Calculations on Bi2Sb2Se3Te3 in Cm with DFT (LDA) yield a V/N of 29.1 Å3/atom.

With r2SCAN+D3(BJ), we obtain for C5Ge2Si5 in Cm a d_min(Ge–first shell) of 1.896 Å and a maximum first-shell bond length around germanium of 2.967 Å.

Calculations on rock-salt AgCl in Fm-3m with r2SCAN+D4 yield a V/N of 21.0 Å3/atom. When AgCl (Fm-3m) is measured, the volume is 21.33 Å³/atom (diffraction).

With optB88-vdW, we obtain for Mo3SSe5 in P3m1 a formation energy per atom of -0.48 eV per atom.

With HSE06@PBE, we obtain for rutile O2Sn in P4_2/mnm (uniaxial strain ε = +3% along [001]) a calculated lowest direct band-gap energy E_dir of 2.511 eV. As measured, unstrained O2Sn (P42/mnm) has a band gap of 3.5 eV (approximate).

With DFT-PBEsol, we obtain for an atomically thin sheet of SSeW (+2.4% in-plane biaxial strain) an average nearest-neighbor distance ⟨d_NN⟩ of 2.459 Å, a separation of the outermost nuclei along the surface normal of 3.187 Å, a d_min(Se–first shell) of 2.534 Å and a maximum first-shell bond length around selenium of 2.534 Å.

Calculations on Ti2V2CN in C2/m (+0.5% biaxial strain in the (001) plane) with DFT-PBEsol yield a mean density of states in a window of roughly ±0.4 eV centred on E_F of 0.626 states/eV per atom, an E_strain of 0.824 meV per atom and an avg. in-plane stress (+ = tension) of 2.385 GPa.

With LDA (VWN), we obtain for CdSnS2 in R3m a calculated lowest direct band-gap energy E_dir of 0.904 eV.